formula	symmetry	system	theory	remark	result	measured
rhombohedral Ni<sub>2</sub>Rh<sub>3</sub>	R-3m	-	PBEsol	-	density of states within about 0.2 eV of the Fermi level 1.650 states/eV per atom; spin polarisation near the Fermi level -22.12 %; largest spin moment on one atom 0.505 μB	-
triclinic C<sub>4</sub>H<sub>8</sub>N<sub>3</sub>O<sub>4</sub>As	P1	under 0.5 GPa pressure	LDA	-	computed band gap 3.4 eV	-
tetragonal GaNa<sub>3</sub>Te<sub>4</sub>	I-42m	-	PBEsol	-	lowest optical phonon at the zone centre (negative if imaginary) -35.05 cm⁻¹	-
tetragonal CuSrSeF	P4/nmm	(001)-plane biaxial strain: -1.5%	HSE06	-	computed band gap 2.6 eV	CuSrSeF (P4/nmm): optical gap = 2.8 eV (at an unstated temperature, by optical transmission, on a film)
CaFeSi2	Cmcm	-	PBEsol	-	longest distance from Fe to its first shell of neighbours 2.347 Å	-
TaNbAu8Ag2	P4/mmm	-	rMS-RPBEl	-	density of states within about 0.4 eV of the Fermi level 0.461 states/eV per atom	-
monoclinic PdNiPt<sub>2</sub>Zr<sub>4</sub>	Pm	-	PBEsol+DMFT	-	largest lasting moment of a d shell in the paramagnet 0.059 μB; largest instantaneous moment of a d shell 1.044 μB; mass enhancement of the quasiparticles 1.028	-
HfNbSiGe	P21/m	-	PBEsol	-	formation energy -0.6 eV per atom	-
rhombohedral Bi<sub>2</sub>Sb<sub>2</sub>STe<sub>5</sub>	R3m	uniaxial strain ∥ [11-20]: +2%, transverse dimensions constant	rev-vdW-DF2	-	energy relative to the unstrained cell 2.826 meV/atom; uniaxial stress, positive in tension 1.402 GPa	-
Cu2ZnGeS4	P1	-	r2SCAN	-	volume 19 Å³ per atom	-
Ag2CdGeS3Se	Cm	-	PBEsol	-	formation energy -0.3 eV per atom	-
orthorhombic IF<sub>5</sub>	Cmc2<sub>1</sub>	(001)-plane biaxial strain: +1%	rev-vdW-DF2	-	volume 17 Å³ per atom	unstrained IF5 (C2/c): volume = 15.91 Å³/atom (diffraction)
Pt2SnSi2	P63/mmc	-	HSE06	-	volume 17 Å³ per atom	-
CO<sub>2</sub> phase I	-	under 6 GPa pressure	r2SCAN+D3(BJ)	doubtful	hole mass (harmonic mean over directions) 3.009 m_e	-
tetragonal CrHf<sub>8</sub>	I4/mmm	-	PBEsol	doubtful: the cell is unstable against strain in DFT	elastic constant C11 -22.48 GPa; elastic constant C12 245.3 GPa; elastic constant C13 88.43 GPa; elastic constant C33 151.6 GPa; elastic constant C44 47.38 GPa	-
tetragonal Bi<sub>2</sub>GdO<sub>4</sub>Cl	P4/mmm	(001)-plane biaxial strain: -3%	PBEsol	-	computed band gap 1.0 eV	unstrained Bi2GdO4Cl (P4/mmm): band gap = 2.34 eV (powder, diffuse reflectance)
chalcopyrite AgGaS2	I-42d	-	r2SCAN	-	formation energy -0.6 eV per atom	formation enthalpy = -302.8 kJ/mol (298 K, EMF)
orthorhombic Ni<sub>3</sub>PtFe<sub>3</sub>Mn	Imm2	-	vdW-DF2	-	computed band gap 0.0 eV	-
stannite-type CdCu<sub>2</sub>SiTe<sub>4</sub>	-	-	PBEsol	-	elastic Debye temperature 218.1 K	-
cubic FeNaCs<sub>2</sub>Br<sub>6</sub>	Fm-3m	-	M06-SX	not the ground state	largest spin moment on one atom 4.112 μB	-
trigonal Ga<sub>2</sub>Cr<sub>2</sub>Se<sub>5</sub>	P-3m1	-	HSE06	doubtful	spin polarisation near the Fermi level 86.04 %	-
trigonal Cd<sub>4</sub>SeTe<sub>3</sub>	P3m1	-	SevenNet-0 (machine-learned potential)	-	volume 35 Å³ per atom	-
orthorhombic LaSO	Cmce	(010)-plane biaxial strain: -1.2%	PET-OMAD-S (machine-learned potential)	-	energy relative to the unstrained cell 2.263 meV/atom; mean in-plane stress, positive in tension -1.466 GPa	-
tetragonal Pt<sub>3</sub>RuTi<sub>2</sub>Si<sub>4</sub>	P-4m2	under 15 GPa pressure	r2SCAN	-	lattice constant a 3.737 Å; lattice constant c 10.34 Å; density 10.29 g/cm³; mean distance to the nearest neighbour 2.404 Å; mean distance from the Ti site to its 12 nearest neighbours 2.894 Å	-